First-principles data

| Crystal | Space group | System | Functional | Remark | Average volume per atom [Å3/atom] | observed |
|---|---|---|---|---|---|---|
| C15 LaCo₂ | - | - | optPBE-vdW | doubtful | 16.4 | - |
| CaCu2Se2 | P-3m1 | - | r2SCAN+SOC | - | 19.5 | - |
| monoclinic HfTeSe | C2/m | - | DFT-LDA | - | 25.8 | - |
| rhombohedral RbCd₂BO₃BrCl | R3 | - | r2SCAN meta-GGA | - | 26.4 | - |
| orthorhombic InSn | Pmmn | - | GGA-PBEsol | - | 25.9 | - |
| tetragonal SrLaNi₂N₂ | P4̄m2 | - | r2SCAN meta-GGA | - | 16.6 | - |
| tetragonal TlPd₅As | P4/mmm | - | GGA-PBEsol | - | 16.1 | - |
| Ba2Y2Li3Ag | I4mm | - | r2SCAN+SOC | - | 31.3 | - |
| Ga2Se2Te | I41md | +3% biaxial strain in the (100) plane | GGA-PBEsol | - | 29.6 | unstrained Ga2Se2Te (I41md): volume = 28.26 Å³/atom (diffraction) |
| monoclinic InCl₂Br | C2/m | - | r2SCAN+D3(BJ) | - | 28.2 | - |
| hexagonal Hf₂Zr₃VN₆ | P6̄2m | - | HSEsol | - | 11.1 | - |
| monoclinic Cu₃Sn₄ | C2/m | - | GGA-PBEsol | - | 19.3 | - |
| chalcopyrite copper aluminium disulphide | - | +2% strain applied along the [001] axis | r2SCAN+D3(BJ) | - | 18.2 | unstrained CuAlS2 (I-42d): volume = 18.57 Å³/atom (diffraction) |
| tetragonal DyMn₂GeSi | I4mm | - | SevenNet-0 (machine-learned potential) | - | 16.2 | - |
| rhombohedral Bi₃AsS₆ | R3m | - | r2SCAN+D3(BJ) | - | 24.6 | - |
| orthorhombic SrGaAlTeSe₃ | Aem2 | - | GGA-PBEsol | - | 27.5 | - |